How well do first-principles methods describe sulvanite-type Cu3TaSe4 (P-43m)?

Band gap: calculated: rev-vdW-DF2 1.61 eV; r²SCAN+D4 1.77 eV; PBE0 3.26 eV; r²SCAN 1.78 eV; HSEsol 2.44 eV; an optimally tuned hybrid with spin-orbit coupling 2.80 eV; QSGW with the vertex 2.62 eV; DFT-LDA 1.55 eV; DD-RSH-CAM with spin-orbit coupling 2.78 eV; HSE 2.47 eV; GGA-PBEsol 1.55 eV; GGA-PBE 1.61 eV; optB88-vdW 1.58 eV; HSE06 with spin-orbit coupling 2.38 eV | expt.: 2.35 eV (sulvanite)
Lattice constant a: calculated: GGA-PBE 5.738 Å; r²SCAN 5.667 Å | expt.: 5.662 Å (powder, X-ray diffraction)